In experiments on TiSi2 (Fddd) at ambient pressure, the volume is 14.14 Å³/atom (diffraction). DFT-r2SCAN gives C54 TiSi2 [Fddd] (at 2 GPa) a V/N of 13.8 A^3/atom.
PET-OMAD-S (machine-learned potential) predicts that SrMg2N2 [P-3m1] (+1.6% biaxial strain in the (0001) plane, other dimensions held) has a strain-induced change in total energy of 5.424 meV/atom and an average in-plane stress (tensile positive) of 3.720 GPa.
PET-OMat-S (machine-learned potential) predicts that Ga2AlAs3 [I-4m2] (on the lattice of Ga2AlP3) (remark: without LO-TO splitting) has a top zone-centre optical mode of 416 cm⁻¹.
DFT-PBE gives ZnSiN2 [R3m] (+4.5% biaxial strain in the (11-20) plane) a V/N of 11.6 A^3/atom.
rev-vdW-DF2 predicts that Ca3PbS4 [Pm-3m] (remark: doubtful) has a mixing energy relative to CaS and PbS in the Fm-3m structure of 27.81 meV/atom.
As measured, Rh (Fm-3m) at ambient pressure has a shear modulus of 153 GPa, a Young's modulus of 378 GPa, a C11 of 413 GPa (single crystal) and a C12 of 193.5 GPa (single crystal, 300 K). DFT-PBEsol gives Rh (at 15 GPa) an average DOS within approximately ±0.2 eV of the Fermi level of 1.175 states/eV per atom, a mean Fermi speed of 6.576 10⁵ m/s, a Voigt–Reuss–Hill shear modulus of 204.4 GPa, an E_VRH of 518.3 GPa, a C11 of 571.4 GPa and a C12 of 272.1 GPa.
SevenNet-l3i5 (machine-learned potential) predicts that RuCuAl4 [I422] has a Voigt–Reuss–Hill shear modulus of 25.38 GPa, an E_VRH of 70.51 GPa, a C11 of 139.7 GPa, a C12 of 117.1 GPa, a C13 of 80.79 GPa and a C33 of 128.0 GPa.
In experiments on Ag (P63/mmc), the volume is 18.04 Å³/atom (diffraction). EAM (force field) gives dhcp Ag a V/N of 17.1 A^3/atom.
In experiments on ZnF2 (P42/mnm), the band gap is 7.0 eV. DFT-PBEsol predicts that tetragonal ZnF2 has a calculated E_gap of 3.44 eV.
Experiment gives SrAg5 (P6/mmm) a volume of 21.47 Å³/atom (diffraction). WC gives SrAg5 [P6/mmm] a V/N of 21.1 A^3/atom.
DFT (LDA) gives hcp Cd [P6_3/mmc] (at 2 GPa) (remark: without LO-TO splitting) a top zone-centre optical mode of 134 cm⁻¹.
DFT-PBEsol gives ordered Zn0.75Hg0.25Te [P-43m] a bulk elastic modulus of 49 GPa.